Simulation summary

Crystal  Space group  Case  experiment  Method  Remark  Result
AuInSn2  P4/mmm  (110) surface, 9.7 Å film  -  GGA-PBE  -  theoretical band gap 0.00 eV
ZrS2  P-3m1  sheet, 2 layers  -  r²SCAN  -  electron affinity 5.37 eV
half-Heusler HfCoBi  -  Ni(Co), 1 out of 8  -  LAK  -  theoretical widest gap near the Fermi level 1.211 eV; theoretical gap between filled and empty levels 0.000 eV
cubic ordered Hf₀.₂₅Zr₀.₇₅C  Pm3̄m, #221  Nb(Hf), 1 out of 4  -  GGA-PBEsol  -  density of states within about 0.4 eV of the Fermi level 0.170 states/eV per atom
wurtzite ZnS  P63mc  (10-10) surface, 6.6 Å film  ZnS (phase not stated): ionisation energy 7.5 eV (photothreshold)  HSE06@PBE  -  ionization potential 6.80 eV
NbSTe  -  two-dimensional crystal  -  LDA  doubtful: the average over energy may be far from the value at the Fermi level itself, and can even change the other way  density of states within about 0.4 eV of the Fermi level 0.767 states/eV per atom
orthorhombic Ga₃PAs₂  Imm2, #44  (100) slab, 3.9 Å slab  -  r²SCAN  -  surface energy 0.61 J/m²
NiCrO4  Cmcm  -  -  GGA-PBEsol  -  largest spin moment on one atom 1.388 μB
monoclinic ordered BiBr₀.₅I₂.₅  Cm, #8  Biᵢ⁰, 24-site supercell  -  r2SCAN+D3(BJ)  doubtful: the moment doesn't fit the electron count, so bands are partly filled on this k-mesh  net spin moment of the cell 0.697 μB; largest spin moment on one atom 0.214 μB
rhombohedral ordered In₀.₈Al₀.₂Sb  R3m, #160  (112̄0) slab, 9.1 Å slab  -  GGA-PBEsol  -  mean distance to the nearest neighbour 2.770 Å; distance between the film's outermost nuclei 7.623 Å; shortest distance between two atoms 2.654 Å
trigonal GeSi₈C₃  P3m1, #156  -  -  GGA-PBEsol  -  density of states within about 0.4 eV of the Fermi level 0.220 states/eV per atom
BiSbTe3  R3m  sheet, 2 layers  -  r2SCAN+rVV10  doubtful  ionization potential 5.15 eV
monoclinic ordered In₀.₄Al₀.₆As₀.₈Sb₀.₂  Cm, #8  Sbᵢ⁰, 30-site supercell  -  LDA  doubtful  net spin moment of the cell 0.325 μB; largest spin moment on one atom 0.056 μB
HfTi2N3  I4/mmm  neutral N vacancy (next to 1 Hf and 5 Ti), 30-atom cell, from the pure elements  -  PET-OMAD-S (machine-learned potential)  -  defect formation energy 3.00 eV
monoclinic HfSn₂S₆  C2/m, #12  two-dimensional crystal, layer number N = 1  -  PBE+D3(BJ)  -  electron affinity 5.56 eV
cubic diamond (carbon)  -  Si(C), 1 out of 54  -  GGA-PBEsol  -  substitution energy 4.42 eV
tetragonal CaLaAlO₄  I4mm, #107  Ge(Al), 1 out of 5  -  HSE  -  theoretical widest gap near the Fermi level 4.063 eV; theoretical gap between filled and empty levels 0.000 eV
cubic ordered Mg₀.₇₅Zn₀.₂₅O  Pm3̄m, #221  Al(Zn), 1 out of 4  -  GGA-PBEsol  doubtful  net spin moment of the cell 0.335 μB; largest spin moment on one atom 0.018 μB
Si2N2O  Cmc21  -  shear modulus 92 GPa (ceramic, hot-pressed), Young's modulus 216.5 GPa (polycrystal, 100% dense, ultrasonic pulse-echo overlap and resonance)  MACE-MPA-0+D3(BJ) (machine-learned potential)  -  shear modulus (Hill average) 90.60 GPa; Young's modulus (Hill average) 209.0 GPa
trigonal Hf₂ZrS₆  P3̄m1, #164  Cl(S) (site 1 of 3), 1 out of 24  -  GGA-PBE  doubtful: it includes the strain energy of another functional's geometry  substitution energy -0.32 eV
InGaAsSb  R3m  Sn substituting for Ga, 1 in 7  -  PET-OMAD-S (machine-learned potential)  -  substitution energy 0.39 eV
stishovite (silica)  -  (110) slab, 9.0 Å slab  SiO2 (amorphous): ionisation energy 9.4 eV  GGA-PBE  -  ionization potential 7.73 eV
tetragonal B₂PN  P4̄m2, #115  -  -  LDA  -  elastic constant C13 123.6 GPa; elastic constant C33 524.7 GPa; elastic constant C44 257.8 GPa; Poisson's ratio (Hill average) 0.147; Vickers hardness (empirical estimate) 33.61 GPa
monoclinic ordered Zr₀.₅Ti₀.₅GeSi  C2, #5  (100) slab, 6.6 Å slab  -  r²SCAN  -  density of states within about 0.2 eV of the Fermi level 0.511 states/eV per atom
zinc-blende cadmium selenide  -  (110) slab, 13.2 Å slab  CdSe (phase not stated): ionisation energy 6.62 eV (single crystal, (110) face, 1x1 surface)  PBE+D3(BJ)  -  ionization potential 5.71 eV
tetragonal ordered In₀.₇₅Al₀.₁₂₅Ga₀.₁₂₅Se  P4̄2m, #111  -  -  GGA-PBEsol  -  energy of formation -0.48 eV per atom
rhombohedral ordered Mg₀.₅Zn₀.₅Si₀.₅Ge₀.₅O₃  R3, #146  -  -  GGA-PBE  -  shear modulus (Hill average) 84.95 GPa; Young's modulus (Hill average) 218.9 GPa; elastic constant C11 369.9 GPa; elastic constant C12 140.2 GPa; elastic constant C13 72.88 GPa; elastic constant C33 273.6 GPa
zinc-blende SiGe  F-43m  -  -  AM05  -  volume 21.6 Å³ per atom
monoclinic SnGeSiN₄  P2₁/m, #11  (010) slab, 7.9 Å slab  -  r²SCAN  -  theoretical band gap 0.47 eV
hexagonal ThAl₃  P6₃/mmc, #194  -  -  GGA-PBEsol  -  bulk modulus 91 GPa
CdZnSSe  Pmc21  neutral S-on-Se antisite, 32-atom cell, from the pure elements  -  PET-OMat-S (machine-learned potential)  -  defect formation energy -0.14 eV
face-centered cubic gold  -  (001) slab, 6.1 Å slab  work function 5.47 eV (fcc, single crystal, (001) face)  GGA-PBEsol  -  work function 5.28 eV